Dy3Ni19B10 (space group C2/m)
functional: r2SCAN
volume per atom: 10 A^3/atom

marcasite-type RuAs2 (space group Pnnm)
functional: r²SCAN+rVV10
volume per atom: 17 A^3/atom
expt.: volume = 16.61 Å³/atom (diffraction)

Bi2ZnTiO6 (space group I4mm)
functional: r²SCAN+D4
volume per atom: 13 A^3/atom

double perovskite Sr2AlTaO6
functional: r2SCAN
volume per atom: 12 A^3/atom